DFT results

According to rev-vdW-DF2, trigonal Pt₂Si (diplatinum silicide) [P31m] has an electronic density of states near the Fermi level (within about 0.4 eV) of 0.220 states/eV per atom.
At the rev-vdW-DF2 level, tantalum incorporated on the yttrium sublattice (Ta_Y) (site 1 of 2) in cubic yttrium oxide [Ia3̄] (1/16 substitution) (remark: doubtful: differences from other cells or methods may come from unequal k-meshes, smearings or other settings) shows a max. atomic spin moment ms of 0.713 μ_B.
According to r2SCAN, nitrogen incorporated on the boron sublattice (N_B) (next to 5 B and 1 C) in rhombohedral B₁₃C₂ [R3̄m] (1/52 substitution) has a lattice parameter along the a axis of 5.609 Å, a c of 12.17 Å, a ⟨dNN⟩ (dopant site, 6-fold coordination) of 1.746 Å and a volume change per atom of -0.611 %.
At the HSE06 level, the (112̄0) face of trigonal Au₅In₂Sb₂ [P3̄m1] (8.2 Å slab) shows an electronic density of states near the Fermi level (within about 0.2 eV) of 0.341 states/eV per atom.
At the optB86b-vdW level, L10 NiFe shows an electronic density of states near the Fermi level (within about 0.4 eV) of 0.849 states/eV per atom, an electron spin polarization in an energy window around EF of -27.29 % and a max. atomic spin moment ms of 2.548 μ_B. In experiments on NiFe (alloy, Fm-3m), the ordered moment is 2.6 μB (for Fe, neutron diffuse scattering).
According to PBEsol, palladium incorporated on the rhodium sublattice (Pd_Rh) in L12 TaRh₃ (1/24 substitution) has an electronic density of states near the Fermi level (within about 0.4 eV) of 0.615 states/eV per atom.
According to MS2, hexagonal Sc₄C₂SbTe [P6̄m2] has an electronic density of states near the Fermi level (within about 0.4 eV) of 0.313 states/eV per atom.
According to HISS, the (101̄0) face of trigonal SrAgCu₂Sb₂ [P3̄m1] (3.8 Å slab) (remark: doubtful) has an electron work function of 4.50 eV.
At the r2SCAN level, Hf3TiTa4Cr4 [P2/m] shows a V/N of 16.6 Å3/atom.
At the PBEsol level, orthorhombic Zr₄Cu₆AlGa [Fmm2] shows a formation energy of -0.28 eV per atom.
According to r²SCAN+rVV10, the (101) surface of Rb2NiBr4Cl2 [I4/mmm] (11.6 Å film) has a valence band maximum below the vacuum level of 6.10 eV.
According to HSE06, the (001) face of orthorhombic TaIrSi [Pnma] (3.6 Å slab) has an electron work function of 4.17 eV.